DFT results

## C4H6Cl10Si4 (P-1), pressurized to 8 GPa
DFT-LDA results
atomic volume: 13 Å³/atom
measured: C4H6Cl10Si4 (P-1) at ambient pressure: volume = 18.94 Å³/atom (293 K, diffraction)

## AlRu7 (P-6m2)
DFT (PBEsol) results
atomic volume: 13 Å³/atom

## Ca4S5Zn (R-3m)
PET-MAD-S 1.6 (machine-learned potential) results
atomic volume: 22 Å³/atom

## Y4In3GaO12 (P-1)
mBEEF results
remark: doubtful: it includes the strain energy of another functional's geometry
E_f: -2.9 eV/atom

## Ni3Pd3V2 (Fmmm), at the lattice parameters of V2Pd3Au3
r2SCAN meta-GGA results
remark: doubtful
DOS within ~0.2 eV of EF: 1.111 states/eV per atom
degree of spin polarisation around EF: 81.90 %
Voigt–Reuss–Hill shear modulus: 39.43 GPa
aggregate Young's modulus Y (VRH): 92.22 GPa
largest local magnetic moment (spin contribution): 2.325 Bohr magnetons
Poisson's ratio from the Hill-averaged bulk and shear moduli: 0.169

## SnTeS4 (P2/m)
HSE06+D3 results
shortest Sn–X distance (X in the first shell): 2.566 Å
maximum first-shell Sn–neighbour separation r_max: 2.568 Å

## CO2 (Pbcn), at 3 GPa
vdW-DF3-opt2 results
remark: without LO-TO splitting
highest phonon wavenumber at q = 0 (without LO–TO splitting): 2416 1/cm
measured: CO2 (alpha-CO2 (cubic), Pa-3): highest zone-centre phonon = 2344 cm⁻¹ (film, 65 K, infrared transmission spectroscopy)

## N8Si5Zr (I-4)
vdW-DF3-opt2 results
atomic volume: 11 Å³/atom

## GeSe4Sr4Te (I4/m)
N12 results
E_f: -1.4 eV/atom

## La2Rh4FeSb3 (P-4m2)
revTPSS results
net magnetic moment μ: 0.3 μB per atom

## Cd3Se5Zn2 (Imm2)
DFT (PBEsol) results
bulk modulus K: 56 GPa

## AgAl2Ni (Pmma)
DFT (PBEsol) results
E_f: -0.4 eV/atom